First-principles data

DFT-PBEsol gives PbCdCu2 (space group Fm-3m) a bulk modulus of 81 GPa.
SevenNet-0 (machine-learned potential) predicts that VW3GeSi7 (space group Imm2) has a bulk modulus of 200 GPa.
DFT-PBEsol gives TaO2 (space group Pa-3) a bulk modulus of 287 GPa.
DFT-r2SCAN predicts that cubic PbTiO3 (space group Pm-3m) has a bulk modulus of 193 GPa. Experimentally, PbTiO3 (tetragonal perovskite, P4mm) has a bulk modulus of 82.4 GPa (powder, 298 K, Birch-Murnaghan fit, K0' fixed at 4, diamond-anvil X-ray diffraction).
SevenNet-l3i5 (machine-learned potential) gives In2CO (space group R-3m) a bulk modulus of 105 GPa.
PBE+D3(BJ) gives Sn2S3Se (space group P3m1) a bulk modulus of 36 GPa.
MACE-MPA-0 (machine-learned potential) predicts that ordered Ga0.5Al0.5Sb (space group Cm) has a bulk modulus of 51 GPa.
PET-OMAD-S (machine-learned potential) gives Ga6InSb7 (space group R3m) a bulk modulus of 46 GPa.
PET-OMat-S (machine-learned potential) gives Ta3NbN4O4 (space group Cm) a bulk modulus of 221 GPa.
SevenNet-l3i5 (machine-learned potential) gives CuIr (space group P63/mmc) a bulk modulus of 237 GPa.
MACE-MPA-0+D3(BJ) (machine-learned potential) predicts that wurtzite CdSe has a bulk modulus of 44 GPa. Measurements on it find a bulk modulus of 53 GPa (wurtzite).
DFT (LDA) gives zinc blende BN a bulk modulus of 394 GPa. Measurements on it find a bulk modulus of 382 GPa (zincblende, angle-dispersive XRD).
EAM (force field) predicts that PdAu7 (space group Cmmm) has a bulk modulus of 171 GPa.
DFT-PBE predicts that CdCsIBr2 (space group P4/mmm) has a bulk modulus of 22 GPa.
DFT-PBEsol predicts that Co2CrGa (space group Fm-3m) has a bulk modulus of 228 GPa.
PET-OMat-S (machine-learned potential) predicts that Ga2Ru3Sb2 (space group C2/m) has a bulk modulus of 101 GPa.